Computed values

Pb4SnSe4Te [R-3m], (11-20) surface, 4.3 Å film
functional: GGA-PBEsol
calculated band gap: 1.27 eV
observed: bulk Pb4SnSe4Te (alloy, Fm-3m): band gap 0.14 eV (300 K, handbook value)

La2Cu2O2SSe [P4mm, #99]
functional: r2SCAN meta-GGA
calculated band gap: 1.91 eV

Mo3CAs [Cmcm]
functional: GGA-PBEsol
calculated band gap: 0.00 eV

RbKBa4Bi2O10 [C2/m]
functional: DD-r²SCANH
calculated band gap: 4.12 eV